Simulation summary

Task: estimate the r²SCAN result for InGa3P3As [P1].
Answer: cell length a 3.964 angstrom, cell length b 6.881 angstrom, c 6.886 angstrom, calculated density 4.609 g/cm3, average nearest-neighbor distance ⟨dNN⟩ 2.388 angstrom and mean As–neighbor distance (4 nearest neighbors) 2.463 angstrom

Q: What does PBEsol give for RuCuAl4 (11-20) [R-3m] (6.1 Å thick)?
A: The surface formation energy is 1.5 J m⁻².

Q: What does PBE give for rock-salt InP (001) [Fm-3m] (8.3 Å thick)?
A: The WF is 4.8 eV.
When InP (zincblende, F-43m) is measured, the work function is 4.65 eV (5e+15 carriers per cm³, 300 K, n-type, photoemission).

Q: What does SCAN give for NiSb2 [Pnnm]?
A: The DOS within ~0.4 eV of EF is 0.418 states/eV per atom.

Q: What does PBE+D3(BJ) give for a neutral Sb-on-Te antisite defect (Sb_Te) (site 4 of 6) in BiSb3Te6 [P1] (30-atom simulation cell)?
A: The mean radial displacement of the defect's first coordination shell (positive outward) is -0.128 angstrom and the maximum host-atom displacement Δr_max is 0.163 angstrom.

Task: estimate the PBE result for Ga3Al2P3As2 (11-20) [R3m] (3.9 Å thick).
Answer: E_vac − E_CBM 3.8 eV

Q: What does PBE give for Al2SiO5 (001) [Cmcm] (13.6 Å thick)?
A: The E_vac − E_CBM is 3.1 eV.

Task: estimate the PBEsol result for Cu3Au-type PtCu3 (111) (4.3 Å thick) (remark: doubtful: it includes the strain energy of another functional's geometry).
Answer: surface formation energy 1.8 J m⁻²

Q: What does PBE+D3 give for In2Ga2P3As (11-20) [R3m] (8.2 Å thick)?
A: The E_vac − E_VBM is 5.2 eV.

Task: estimate the LDA result for Ti3W3Al2C4 [P-3m1] (remark: doubtful: it includes the strain energy of another functional's geometry).
Answer: formation energy -0.4 eV per atom

Q: What does r²SCAN give for GaInO3 [R-3]?
A: The elastic tensor component C44 is 73.93 GPa, the ν (Hill average) is 0.323, the longitudinal sound velocity vl (polycrystalline) is 6.680 km/s, the shear sound speed (polycrystalline) is 3.413 km/s and the elastic-constant Debye temperature TD is 510.0 K.

Task: estimate the PBE+D3(BJ) result for a two-dimensional structure of In2SeS [P3m1] (2 layers thick).
Answer: average nearest-neighbor distance ⟨dNN⟩ 2.593 angstrom, distance between the outermost atomic planes 13.39 angstrom and mean layer spacing 8.022 angstrom

Task: estimate the PBE result for La4N3H2F [P2/m] (remark: doubtful).
Answer: electron effective mass 0.57 m0

Q: What does PBEsol give for substitutional Na on the Ca site (Na_Ca) in Ca3NbO4 [Pm-3m] (substitution level 1/12)?
A: The substitutional energy is 1.5 eV.

Q: What does r²SCAN give for substitutional Bi on the Sn site (Bi_Sn) in a sheet of TiSnS2Se2 (with 25% bismuth) (remark: doubtful)?
A: The WF is 6.2 eV.

Task: estimate the r2SCAN0 result for Cd2ZnSe3 [P3m1].
Answer: theoretical largest eigenvalue gap in the neighborhood of the Fermi level 2.696 eV and theoretical energy gap between occupied and unoccupied states 2.696 eV
When Cd2ZnSe3 (alloy, P63mc) is measured, the band gap is 1.99 eV (295 K, photoluminescence).

Q: What does PBEsol give for K2PdO2 (010) [Immm] (5.3 Å thick)?
A: The E_vac − E_CBM is 1.5 eV.

Q: What does PET-MAD-S 1.6 (machine-learned potential) give for β-Si3N4 (0001) (5.9 Å thick)?
A: The surface formation energy is 2.9 J m⁻².
In the lab, Si3N4 (phase not stated) shows a mean surface energy of 1.8 J/m² (clean powder surface).

Q: What does PBEsol give for AuCuSn2 (010) [Imm2] (5.2 Å thick)?
A: The WF is 4.4 eV.

Task: estimate the PBE+D3(BJ) result for a two-dimensional structure of SnPtSe4 [C2/m] (layer number N = 1).
Answer: E_vac − E_CBM 4.6 eV

Q: What does r²SCAN give for CoPtSi4 (11-20) [R-3m] (3.9 Å thick)?
A: The theoretical energy band gap is 0.0 eV.

Task: estimate the PBEsol result for a neutral O vacancy (V_O) in MgNiO2 [R-3m] (28-atom simulation cell).
Answer: net spin magnetic moment per cell 12 μ_B and highest spin magnetic moment among all atomic sites 1.519 μ_B

Q: What does r²SCAN give for substitutional In on the Re site (In_Re) in HgReO3 [Pm-3m] (substitution level 1/8) (remark: doubtful)?
A: The substitutional energy is -0.3 eV.

Q: What does HSE06 give for substitutional Tl on the K site (Tl_K) in K2TiF6 [P-3m1] (substitution level 1/6)?
A: The theoretical largest eigenvalue gap in the neighborhood of the Fermi level is 5.279 eV and the theoretical energy gap between occupied and unoccupied states is 5.279 eV.